Calculated properties

We ran vdW-DF2 on Sn2TiN2O [I4/mmm] and found that its density of electronic states g(E) within roughly 0.2 eV on either side of the Fermi level is 0.342 states/eV per atom. When hcp Au [P63/mmc] (+1% biaxial strain in the (11-20) plane) is calculated with r2SCAN+D4, the density of electronic states g(E) within roughly 0.2 eV on either side of the Fermi level is 0.283 states/eV per atom. We ran PBE+D3(BJ) on Ag5CuGe2 [Pm, monoclinic] (remark: doubtful: the k-mesh, or the interpolation on it, may be too coarse) and found that its density of electronic states g(E) within roughly 0.2 eV on either side of the Fermi level is 0.260 states/eV per atom. We ran revPBE+D3(BJ) on SnGeO2S2 [Cmmm, orthorhombic] (at 8 GPa) (remark: doubtful) and found that its density of electronic states g(E) within roughly 0.2 eV on either side of the Fermi level is 0.104 states/eV per atom. We ran PBEsol+U on GdRu2Si2 [I4/mmm, tetragonal] and found that its density of electronic states g(E) within roughly 0.2 eV on either side of the Fermi level is 0.503 states/eV per atom, its degree of spin polarisation around E_F is -6.84 % and its largest single-site spin moment (m_max) is 7.071 μB. Experimentally, GdRu2Si2 (I4/mmm) has an ordered moment of 6.98 μB (for Gd, at 5 K, by neutron diffraction, on a powder). We ran LAK on CoNiCuAl3 [Amm2, orthorhombic] (+4.5% [100]/[001] shear strain) and found that its density of electronic states g(E) within roughly 0.2 eV on either side of the Fermi level is 0.383 states/eV per atom. We ran PBEsol+U on CuF2 [P42/mnm, tetragonal] and found that its density of electronic states g(E) within roughly 0.2 eV on either side of the Fermi level is 0.548 states/eV per atom. When HfMoS4 [P-6m2, hexagonal] (at the lattice parameters of WMoS4) is calculated with PBE+D3(BJ) (remark: doubtful), the density of electronic states g(E) within roughly 0.2 eV on either side of the Fermi level is 0.150 states/eV per atom. We ran LDA on Ni2Al [P-3m1, trigonal] and found that its density of electronic states g(E) within roughly 0.2 eV on either side of the Fermi level is 0.516 states/eV per atom. We ran PBE on NbPtSe4 [P2/m] (on the lattice of NbPtS4) and found that its density of electronic states g(E) within roughly 0.2 eV on either side of the Fermi level is 0.693 states/eV per atom. When SrPbRu2O6 [I-42m, tetragonal] (+2% (110) biaxial strain, out-of-plane dimension fixed) is calculated with WC, the density of electronic states g(E) within roughly 0.2 eV on either side of the Fermi level is 0.543 states/eV per atom, the degree of spin polarisation around E_F is -25.77 % and the largest single-site spin moment (m_max) is 1.083 μB. We ran LDA on WPtSe4 [P2/m] and found that its density of electronic states g(E) within roughly 0.2 eV on either side of the Fermi level is 0.517 states/eV per atom. We ran PBEsol on Si2CGe [P-4m2, tetragonal] (-2% [100] uniaxial strain) and found that its density of electronic states g(E) within roughly 0.2 eV on either side of the Fermi level is 0.176 states/eV per atom. When Pb2CoZnS4 [P4/mmm, tetragonal] is calculated with r2SCAN, the density of electronic states g(E) within roughly 0.2 eV on either side of the Fermi level is 0.404 states/eV per atom, the degree of spin polarisation around E_F is -75.94 % and the largest single-site spin moment (m_max) is 1.840 μB. We ran PBE+D3(BJ) on InBi3Te3 [R3m, rhombohedral] (+1% biaxial strain parallel to (0001)) (remark: doubtful: the average over energy may be far from the value at the Fermi level itself, and can even change the other way) and found that its density of electronic states g(E) within roughly 0.2 eV on either side of the Fermi level is 0.529 states/eV per atom. We ran r2SCAN on BaGa2H2 [P-3m1, trigonal] (+3% [0001] uniaxial strain) and found that its density of electronic states g(E) within roughly 0.2 eV on either side of the Fermi level is 0.053 states/eV per atom, its strain energy per atom is 2.678 meV/atom and its uniaxial stress (tension positive) is 1.770 GPa. When RhCu2Al [P4/mmm, tetragonal] is calculated with PBEsol, the density of electronic states g(E) within roughly 0.2 eV on either side of the Fermi level is 0.243 states/eV per atom and the mean Fermi velocity ⟨v_F⟩ is 6.433 10⁵ m/s. We ran r2SCAN on PtTl4 [Im-3m, cubic] and found that its density of electronic states g(E) within roughly 0.2 eV on either side of the Fermi level is 0.636 states/eV per atom. When HfNiSi2 [Pmn21] (+1.5% biaxial strain in the (001) plane) is calculated with r2SCAN, the density of electronic states g(E) within roughly 0.2 eV on either side of the Fermi level is 0.281 states/eV per atom. When Si5C4Ge [I-4m2] is calculated with SCAN, the density of electronic states g(E) within roughly 0.2 eV on either side of the Fermi level is 0.142 states/eV per atom. When TaSSe [P63mc, hexagonal] is calculated with rev-vdW-DF2, the density of electronic states g(E) within roughly 0.2 eV on either side of the Fermi level is 0.805 states/eV per atom. We ran PBE on face-centered cubic Ru and found that its density of electronic states g(E) within roughly 0.2 eV on either side of the Fermi level is 1.113 states/eV per atom and its E − E_hcp is 120.5 meV/atom. We ran vdW-DF-cx on PbCaFeBiO6 [F-43m, cubic] (remark: doubtful) and found that its density of electronic states g(E) within roughly 0.2 eV on either side of the Fermi level is 0.214 states/eV per atom and its degree of spin polarisation around E_F is -80.95 %. When Sn2ZrNbO6 [Pmm2, orthorhombic] is calculated with r2SCAN+rVV10, the density of electronic states g(E) within roughly 0.2 eV on either side of the Fermi level is 0.179 states/eV per atom.